Computed values

Calculations on S₄TaY in P2/c, #13 with PBEsol yield a bulk modulus K of 81 GPa.

Calculations on MgGeN2 in P3m1 (+3% biaxial strain in the (0001) plane) with HSE06 yield a calculated minimum direct energy gap of 1.032 eV. Experiment gives MgGeN2 (Pna21) a band gap of 4.28 eV (film, optical transmittance).

With PBE, we obtain for B2 ScCu in Pm-3m a Debye temperature derived from elastic moduli of 361.1 K.

With LDA, we obtain for WC-type SZr a density of states N(E) averaged over approximately E_F ± 0.2 eV of 0.140 states/eV per atom.